The (110) surface of HfNb2Mo8 [C2/m] (9.3 Å film) was studied in HSEsol, where its theoretical energy band gap equals 0.00 eV. titanium dioxide [C2/c] was studied in DFT-r2SCAN, where its theoretical energy band gap equals 3.91 eV. When TiO2 (anatase, I41/amd) is measured, the band gap is 3.2 eV. Within BEEF-vdW, a (11-20) film of FrZnBi (~9 Å thick) is found to have a theoretical energy band gap of 0.62 eV. a (100)-oriented AgTlI<sub>2</sub> surface [I4/mcm] (slab thickness = 8.2 Å) was studied in DFT-HSE06, where its theoretical energy band gap equals 2.53 eV. A (001) film of RbNaCdO2 (about 7 Å thick (on the ordered crystal's own axes), with Cs for the outermost Rb) was studied in DFT-PBEsol, where its theoretical energy band gap equals 1.40 eV. In<sub>2</sub>Al<sub>3</sub>Ga<sub>3</sub>P<sub>6</sub>Sb<sub>2</sub> [Cm] was studied in DFT-HSE06, where its theoretical energy band gap equals 0.59 eV. Within DFT-PBEsol, a (001) film of Al (about 12 Å thick, with Nb for the outermost Al) is found to have a theoretical energy band gap of 0.00 eV. a (100)-oriented Y<sub>5</sub>SnSe<sub>4</sub> surface [I4/m] (slab thickness = 13.7 Å) was studied in DFT-HSE06, where its theoretical energy band gap equals 0.00 eV. A (11-20) film of SrPdSb (~9 Å thick, indexed on the ordered crystal's axes) was studied in DFT-HSE06, where its theoretical energy band gap equals 0.00 eV. Within HSE12, IrNiO<sub>4</sub> [I4<sub>1</sub>md] is found to have a theoretical energy band gap of 0.00 eV. Al3BNP3 [Cm] was studied in DFT-HSE06, where its theoretical energy band gap equals 0.91 eV. Within HSE12s, a (10-11)-oriented hexagonal iron germanide surface (slab thickness = 7.7 Å) is found to have a theoretical energy band gap of 0.00 eV. Experiment gives bulk FeGe (hexagonal kagome (CoSn type), P6/mmm) a band gap of 0 eV (metallic, no gap). Within DFT-r2SCAN, a (11-20)-oriented Sr<sub>2</sub>PtAl surface [R3m] (slab thickness = 4.3 Å) is found to have a theoretical energy band gap of 0.00 eV. Within HISS, a (100)-oriented Au<sub>5</sub>Ag<sub>2</sub>Cu surface [I4/mmm] (slab thickness = 8.0 Å) is found to have a theoretical energy band gap of 0.00 eV. Within optB86b-vdW, a (001) film of TiPdP (about 11 Å thick (on the ordered crystal's own axes)) is found to have a theoretical energy band gap of 0.00 eV. a (001)-oriented HfNi<sub>4</sub>P<sub>2</sub> surface [P4<sub>2</sub>/mnm] (slab thickness = 3.5 Å) was studied in DFT-r2SCAN, where its theoretical energy band gap equals 0.00 eV.